[PET-OMat-S (machine-learned potential)] CaPd₂P₂ (space group No. 139): volume = 17 Å³/atom
[DFT-LDA] rock-salt hafnium nitride (space group No. 225): volume = 11 Å³/atom; vs experimental value: volume = 11.53 Å³/atom (diffraction)
[GFN1-xTB (tight binding)] zinc-blende indium phosphide, ε_biax = -2% in the (110) plane: volume = 26 Å³/atom; vs experimental value: unstrained InP (F-43m): volume = 25.03 Å³/atom (diffraction)
[GGA-PBE] TaWMoP₃ (space group No. 156): volume = 15 Å³/atom
[PET-OMAD-S (machine-learned potential)] zinc-blende BeS (space group F-43m): volume = 14 Å³/atom
[GGA-PBEsol] BeZnS₂ (space group No. 156), ε_biax = +3% in the (0001) plane: volume = 17 Å³/atom
[DFT-LDA] Sc₃SnC (space group No. 221): volume = 17 Å³/atom
[r2SCAN meta-GGA] fcc copper, uniaxial strain ε = +1% along [111]: volume = 11 Å³/atom; vs experimental value: unstrained Cu (Fm-3m): volume = 11.81 Å³/atom (diffraction)
[GGA-PBEsol] Mg3InC (space group Pm-3m): volume = 18 Å³/atom
[r2SCAN+SOC] NbMoN₂ (space group No. 194): volume = 10 Å³/atom
[DFT-LDA] B1 zirconium carbide, under an applied pressure of 1.5 GPa: volume = 12 Å³/atom; vs experimental value: ZrC (Fm-3m) at ambient pressure: volume = 12.98 Å³/atom (298 K, diffraction)
[PET-OMat-S (machine-learned potential)] Ge₂SiC (space group No. 115), ε_biax = -3% in the (001) plane: volume = 16 Å³/atom
[PET-OMat-S (machine-learned potential)] cubic BaF2 (space group Fm-3m), -3% biaxial strain in the (111) plane: volume = 20 Å³/atom; vs experimental value: unstrained BaF2 (Fm-3m): volume = 19.86 Å³/atom (diffraction)
[LDA+SOC] antifluorite lithium selenide: volume = 17 Å³/atom; vs experimental value: volume = 18.05 Å³/atom (diffraction)
[PBE+D3(BJ)] AgAu3 (space group P-3m1): volume = 17 Å³/atom
[GGA-PBE] rock-salt ScS (space group Fm-3m): volume = 18 Å³/atom; vs experimental value: volume = 17.23 Å³/atom (diffraction)
[r2SCAN meta-GGA] Nowotny–Juza lithium zinc nitride, under an applied pressure of 5 GPa: volume = 9 Å³/atom; vs experimental value: LiZnN (F-43m) at ambient pressure: volume = 9.67 Å³/atom (diffraction)
[GGA-PBEsol] Ti2PtAl (space group P4/mmm): volume = 16 Å³/atom
[r2SCAN meta-GGA] hcp Zn (space group P63/mmc): volume = 14 Å³/atom; vs experimental value: volume = 15.21 Å³/atom (diffraction)
[Tersoff (force field)] α-quartz silica, ε_biax = -0.5% in the (0001) plane: volume = 14 Å³/atom; vs experimental value: unstrained SiO2 (P3221): volume = 12.56 Å³/atom (298 K, diffraction)
[PET-OMat-S+D3(BJ) (machine-learned potential)] beta-zirconium nitride chloride, under an applied pressure of 3 GPa: volume = 16 Å³/atom; vs experimental value: ZrNCl (R-3m) at ambient pressure: volume = 17.29 Å³/atom (diffraction)
[SevenNet-l3i5 (machine-learned potential)] Cu2CdGeTe4 (space group I-42m): volume = 30 Å³/atom
[GGA-PBEsol] AlB2-type molybdenum diboride, under an applied pressure of 8 GPa: volume = 8 Å³/atom; vs experimental value: MoB2 (P6/mmm) at ambient pressure: volume = 8.14 Å³/atom (diffraction)
[GGA-PBE] NbMo (space group No. 221): volume = 17 Å³/atom
[r2SCAN meta-GGA] 1T-LiTiS2 (space group P-3m1), +0.8% biaxial strain in the (11-20) plane: volume = 16 Å³/atom; vs experimental value: unstrained LiTiS2 (P-3m1): volume = 16.03 Å³/atom (diffraction)
[LAK] MgZnSe₂ (space group No. 160): volume = 25 Å³/atom
[GGA-PBEsol] antifluorite potassium telluride: volume = 44 Å³/atom; vs experimental value: volume = 45.15 Å³/atom (diffraction)
[PBE+D3] indium (In) (space group No. 139), uniaxial strain ε = +1.2% along [100]: volume = 27 Å³/atom; vs experimental value: unstrained In (I4/mmm): volume = 26.14 Å³/atom (diffraction)
[r2SCAN meta-GGA] NaNCO (space group R3m), +2.4% biaxial strain in the (0001) plane: volume = 14 Å³/atom; vs experimental value: unstrained NaNCO (R3m): volume = 13.93 Å³/atom (diffraction)
[GGA-PBEsol] WMoSi₄ (space group No. 65): volume = 13 Å³/atom
[GGA-PBEsol] B₃PN₂ (space group No. 44): volume = 8 Å³/atom
[GGA-PBEsol] CuRu3 (space group P-6m2): volume = 13 Å³/atom